SnBiSe3 in R-3, No. 148 by PET-OMat-S+D3(BJ) (machine-learned potential) → C44 9.97 GPa, Poisson's ratio (Hill) 0.282
CdGaSbS in R3m, No. 160 by MS-PBEl → calculated bandgap 0.34 eV
C15 NbCo2 by HSE → volume per atom 12.3 Å^3/atom [observed: volume 12.95 Å³/atom (diffraction)]
In2Al2P3As in P-4m2, +3% uniaxial strain along [110] by GFN1-xTB (tight binding) → frequency of the lowest Γ-point optical mode (negative values denote imaginary frequencies) 32.05 cm⁻¹
TiNi4Cu in F-43m, No. 216 by SevenNet-0 (machine-learned potential) → Voigt–Reuss–Hill shear modulus 58.04 GPa, E_Hill 157.5 GPa, C11 230.8 GPa, C12 158.7 GPa, C44 79.93 GPa, Poisson's ratio (Hill) 0.356
ordered MgPb2S1.5Se1.5 in Cm, No. 8 by r²SCAN → volume per atom 25.0 Å^3/atom
Ga2AlB2N5 in Imm2, No. 44, pressurized to 4 GPa by HSE → calculated lowest direct band-gap energy E_dir 4.216 eV
CsTaOBrF3 in P1, No. 1 by r²SCAN+D3(BJ) → K_0 14 GPa
Li7O2I3 in I4/mmm, No. 139 by MACE-MPA-0 (machine-learned potential) → frequency of the lowest Γ-point optical mode (negative values denote imaginary frequencies) 38.69 cm⁻¹
Cu4Al in C2/m, No. 12 by r²SCAN → ΔE_f -0.16 eV per atom
CdZn3Se3Te in R3m by PET-MAD-S 1.6 (machine-learned potential) (remark: without LO-TO splitting) → ω_max(Γ) 200 cm⁻¹
Fr2SnCl4 in I4/mmm by r²SCAN+SOC → electron band mass 0.26 m_e
MgSc2GeO6 in P-3m1, -1.6% biaxial strain in the (0001) plane by LDA+SOC (remark: without LO-TO splitting) → ω_max(Γ) 827 cm⁻¹
Sn3SbO4F3 in R3, No. 146 by SevenNet-0 (machine-learned potential) → volume per atom 19.3 Å^3/atom
MgFePt2 in P4/mmm, +1% biaxial strain in the (001) plane by revTPSS → density of states within about 0.2 eV of the Fermi energy 0.498 states/eV per atom, ⟨v_F⟩ 5.140 10⁵ m/s, electron spin polarization in an energy window around E_F -51.27 %, largest local spin magnetic moment μ_spin 3.093 μ_B, strain energy 2.030 meV atom⁻¹, half-trace of the in-plane stress tensor (compression negative) 2.318 GPa
ordered Ga0.4Al0.6N in R3m, No. 160, under biaxial strain of -3.6% in the (0001) plane, other dimensions fixed by r²SCAN → strain energy 51.32 meV atom⁻¹, half-trace of the in-plane stress tensor (compression negative) -22.37 GPa